When GaAlSTeSe in P1 is calculated with r²SCAN, the cell volume per atom is 26.9 Å³ per atom.
When SrPbW2Se8 in I-4 is calculated with PET-MAD-S 1.6 (machine-learned potential), the cell volume per atom is 29.3 Å³ per atom.
When Ge5Si10C in P3m1 is calculated with MACE-MPA-0 (machine-learned potential), the cell volume per atom is 20.2 Å³ per atom.
When C5H5BrNO4Re in P-1 (pressure: 1 GPa) is calculated with vdW-DF3-opt1, the cell volume per atom is 11.3 Å³ per atom. When C5H5BrNO4Re (P-1) at ambient pressure is measured, the volume is 12.58 Å³/atom (293 K, diffraction).
When BaMg2AgSi in I4mm is calculated with optPBE-vdW, the cell volume per atom is 25.5 Å³ per atom.
When ordered Hf0.75Zr0.25Se2 in R-3m is calculated with r2SCAN+D3(BJ), the cell volume per atom is 25.8 Å³ per atom.
We ran r²SCAN on ordered ScAs0.5Sb0.5 in R-3m ((10-10)-plane biaxial strain: -0.75%) and found that its cell volume per atom is 22.7 Å³ per atom.
When Mg2CdZnO4 in P3m1 is calculated with PET-MAD-S 1.6 (machine-learned potential), the cell volume per atom is 12.9 Å³ per atom.
We ran OFR2 on ZrGe in Pnma and found that its cell volume per atom is 18.5 Å³ per atom.
We ran SevenNet-0 (machine-learned potential) on Sn2BiTeSe3 in C2 and found that its cell volume per atom is 32.0 Å³ per atom.
We ran PET-MAD-S 1.6 (machine-learned potential) on PdAuAl2 in P4/mmm and found that its cell volume per atom is 15.0 Å³ per atom.
When Ca6In2O in Fm-3m ((110)-plane biaxial strain: -1%) is calculated with r²SCAN, the cell volume per atom is 27.0 Å³ per atom.
We ran GGA-PBEsol on beta-chromium phosphate in Cmcm (ISPIN = 1) and found that its cell volume per atom is 9.6 Å³ per atom. When CrPO4 (Imma) is measured, the volume is 11.74 Å³/atom (diffraction).
We ran GGA-PBEsol on UCu2P2O10 in C2/m and found that its cell volume per atom is 13.1 Å³ per atom.
When Co2PtPd in P4/nmm is calculated with PET-OMat-S (machine-learned potential), the cell volume per atom is 13.3 Å³ per atom.
We ran LDA on UCoGe in P6_3/mmc and found that its cell volume per atom is 15.3 Å³ per atom.
When TiNi4Si5 in P4/mmm is calculated with PET-OMat-S (machine-learned potential), the cell volume per atom is 11.9 Å³ per atom.
When SrCaNi8Sn4 in I422 is calculated with r²SCAN, the cell volume per atom is 16.6 Å³ per atom.
When Mn2NbB4 in Immm is calculated with PET-OMat-S (machine-learned potential), the cell volume per atom is 8.9 Å³ per atom.
When La2CoN3 in Immm is calculated with r²SCAN, the cell volume per atom is 14.8 Å³ per atom.
When Nb10Sn7 in P-31m is calculated with HSE, the cell volume per atom is 19.5 Å³ per atom.
When NiAs-type PtSn in P6_3/mmc is calculated with GGA-PBEsol, the cell volume per atom is 20.0 Å³ per atom. Measurements on PtSn (P63/mmc) find a volume of 19.81 Å³/atom (diffraction).
When CsUTiTe5 in Pmma ((001)-plane biaxial strain: +0.8%) is calculated with SevenNet-l3i5 (machine-learned potential), the cell volume per atom is 35.5 Å³ per atom.
When YIr2Zn3 in P6/mmm is calculated with HSE, the cell volume per atom is 16.9 Å³ per atom.